{"compound": "2H-SeZn", "system": "+2% biaxial strain in the (0001) plane", "experiment": "unstrained SeZn (P63mc): volume = 22.39 Å³/atom (diffraction)", "method": "Stillinger-Weber (force field)", "mean atomic volume [Å³/atom]": 23.3}
{"compound": "S6SnTa2", "space_group": "C2/m, #12", "method": "PBE+D3(BJ)", "mean atomic volume [Å³/atom]": 19.8}
{"compound": "Li8O6Pb", "space_group": "R-3, #148", "system": "-3% biaxial strain in the (11-20) plane", "experiment": "unstrained Li8O6Pb (R-3): volume = 9.24 Å³/atom (diffraction)", "method": "PBEsol", "mean atomic volume [Å³/atom]": 8.9}
{"compound": "BiO4Sb", "space_group": "I41/a, #88", "system": "at 7.5 GPa", "experiment": "BiO4Sb (C2/c) at ambient pressure: volume = 12.86 Å³/atom (293 K, diffraction)", "method": "PET-OMat-S (machine-learned potential)", "mean atomic volume [Å³/atom]": 13.2}
{"compound": "Mo3S8W", "space_group": "P-6m2, #187", "system": "-1% biaxial strain in the (0001) plane", "method": "PBE+D3(BJ)", "mean atomic volume [Å³/atom]": 17.0}
{"compound": "Ge3Si5", "space_group": "P3m1, #156", "method": "PET-OMAD-S (machine-learned potential)", "mean atomic volume [Å³/atom]": 20.9}
{"compound": "C2Nb2STa2Te", "space_group": "Pmm2, #25", "system": "+1% uniaxial strain along [010]", "method": "RPBE", "mean atomic volume [Å³/atom]": 15.4}
{"compound": "rock-salt HfN", "space_group": "Fm-3m, #225", "experiment": "volume = 11.53 Å³/atom (diffraction)", "method": "LDA", "mean atomic volume [Å³/atom]": 11.1}
{"compound": "S4SnV", "space_group": "P-3m1, #164", "system": "+1% uniaxial strain along [1-100]", "method": "LDA", "mean atomic volume [Å³/atom]": 18.8}
{"compound": "NbSi6Ta2", "space_group": "C222, #21", "method": "PET-OMAD-S (machine-learned potential)", "mean atomic volume [Å³/atom]": 14.3}
{"compound": "B2 AlRu", "experiment": "volume = 13.39 Å³/atom (diffraction)", "method": "r2SCAN", "mean atomic volume [Å³/atom]": 13.3}
{"compound": "Co2MgO4", "space_group": "Pmmn, #59", "system": "-3.6% biaxial strain in the (100) plane", "method": "r²SCAN+rVV10", "mean atomic volume [Å³/atom]": 8.9}
{"compound": "Ni2PdPt", "space_group": "C2/m, #12", "system": "-1% uniaxial strain along [100]", "method": "PBEsol", "mean atomic volume [Å³/atom]": 12.8}
{"compound": "GeC3O8", "space_group": "C2", "system": "+3% biaxial strain in the (001) plane", "method": "r2SCAN", "mean atomic volume [Å³/atom]": 9.2}
{"compound": "rock-salt LaN", "experiment": "volume = 18.30 Å³/atom (diffraction)", "method": "PBE", "mean atomic volume [Å³/atom]": 18.7}
{"compound": "Mn3CdZn2", "space_group": "Cmmm", "method": "PBEsol", "remark": "doubtful", "mean atomic volume [Å³/atom]": 13.9}